Calculated properties

- CuPt-ordered In2AsSb (R3m), +0.75% biaxial strain in the (10-10) plane: CHGNet 0.3.0 (machine-learned potential) volume per atom 33 Å³/atom
- GeSiN2O (Cc, No. 9), under uniaxial strain of -1% in the [010] direction: DFT-PBEsol volume per atom 13 Å³/atom
- ordered In0.25Al0.75N (P3m1, No. 156): revPBE+D3(BJ) volume per atom 12 Å³/atom
- Fe2CoNi (P3m1, No. 156): MACE-MPA-0 (machine-learned potential) volume per atom 12 Å³/atom
- GeBiSbS4 (I-4m2): rSCAN volume per atom 24 Å³/atom
- 4H-BaRuO3 (P63/mmc, No. 194), under biaxial strain of +2% in the (0001) plane: DFT-PBEsol volume per atom 14 Å³/atom [experimental value: unstrained BaRuO3 (R-3m): volume = 13.78 Å³/atom (diffraction)]
- delta-Sb2Te, under biaxial strain of +1% in the (0001) plane: PBE+D3(BJ) volume per atom 31 Å³/atom
- Fe3AlO6 (R3), +1.6% uniaxial strain along [0001]: DFT-PBE volume per atom 10 Å³/atom
- AgCu2Al (F-43m): PET-OMat-S (machine-learned potential) volume per atom 14 Å³/atom
- CuAu-type In0.5Ga0.5As: DFT-PBE volume per atom 27 Å³/atom
- CsCoHfF7 (Cmcm, No. 63): PBE+U volume per atom 15 Å³/atom
- ordered Ta0.5Nb0.5MoS4 (Imm2, No. 44), under biaxial strain of +2% in the (010) plane: GFN1-xTB (tight binding) volume per atom 18 Å³/atom
- Ge4N4OS (Cm), -3% biaxial strain in the (001) plane: DFT (LDA) volume per atom 13 Å³/atom
- Ga2PAs (P3m1), at 4.5 GPa: PBE+D3(BJ) volume per atom 21 Å³/atom
- KNiTiF7 (Cmcm, No. 63): PBE+U volume per atom 13 Å³/atom
- GeSi3 (Cm), -1% uniaxial strain along [001]: DFT-PBE volume per atom 23 Å³/atom